{"formula": "rhombohedral B2NP", "sg": "R3m, #160", "xc": "LDA", "elastic constant C44 [GPa]": 186.1}
{"formula": "tetragonal SnTiCa2O6", "sg": "P4/mmm, #123", "xc": "rigid-ion Morse (force field)", "shear modulus (Hill average) [GPa]": 98.54, "Young's modulus (Hill average) [GPa]": 247.2, "elastic constant C11 [GPa]": 302.5, "elastic constant C12 [GPa]": 104.3, "elastic constant C13 [GPa]": 99.02, "elastic constant C33 [GPa]": 300.6}
{"formula": "tetragonal HfO2", "sg": "I4_1/amd, #141", "case": "at the lattice parameters of TiO2", "observed": "unstrained HfO2 (amorphous): band gap = 5.7 eV (electron energy loss spectroscopy)", "xc": "GW (G0W0@PBEsol)", "computed band gap [eV]": 6.5}
{"formula": "Bi2ScAlO6", "sg": "P-6m2", "xc": "PBEsol", "volume [Å³ per atom]": 14}
{"formula": "rhombohedral GaScN2", "sg": "R-3m, #166", "xc": "PET-MAD-S 1.6 (machine-learned potential)", "bulk modulus [GPa]": 228}
{"formula": "rhombohedral GaY3N4", "sg": "R-3m, #166", "xc": "LDA", "remark": "doubtful: it includes the strain energy of another functional's geometry", "formation energy [eV per atom]": -1.8}
{"formula": "CdZn2O3", "sg": "I-4m2", "xc": "PBE", "formation energy [eV per atom]": -1.3}
{"formula": "monoclinic Pd3CoSi4", "sg": "Pm, #6", "case": "ε_biax = +1.2% in the (001) plane", "xc": "PBE", "density of states at the Fermi level [states/eV per atom]": 0.266}
{"formula": "monoclinic Ag4NaBr5", "sg": "C2/m, #12", "xc": "WC", "computed band gap [eV]": 1.0}
{"formula": "monoclinic PtHfSe4", "sg": "C2/m, #12", "case": "ε_biax = -2.4% in the (100) plane", "xc": "rev-vdW-DF2", "density of states within about 0.2 eV of the Fermi level [states/eV per atom]": 0.178, "energy relative to the unstrained cell [meV/atom]": 10.01, "mean in-plane stress, positive in tension [GPa]": -2.756}
{"formula": "tetragonal GaAgTe2", "sg": "I-42d, #122", "observed": "band gap = 1.15 eV", "xc": "HSE06@PBE", "computed band gap [eV]": 1.1}
{"formula": "trigonal ZnGeN2", "sg": "P3m1, #156", "case": "ε_biax = +2.4% in the (10-10) plane", "observed": "unstrained ZnGeN2 (Pna21): volume = 11.40 Å³/atom (diffraction)", "xc": "PBE", "volume [Å³ per atom]": 12}
{"formula": "orthorhombic Al3Cu3Ag4", "sg": "Amm2, #38", "case": "10 GPa", "xc": "PBEsol", "computed band gap [eV]": 0.0}
{"formula": "monoclinic CaCdMg2Se4", "sg": "Cm, #8", "case": "at the lattice parameters of Mg2CdCaS4", "xc": "SCAN", "computed band gap [eV]": 2.4}
{"formula": "hexagonal SiGe", "sg": "P-6m2, #187", "case": "ε_biax = -0.5% in the (10-10) plane", "xc": "Tersoff (force field)", "volume [Å³ per atom]": 21}
{"formula": "Cu3TeS3Cl", "sg": "R3m", "case": "-0.8% biaxial strain in the (10-10) plane", "xc": "PBE+D3(BJ)", "computed band gap [eV]": 0.6}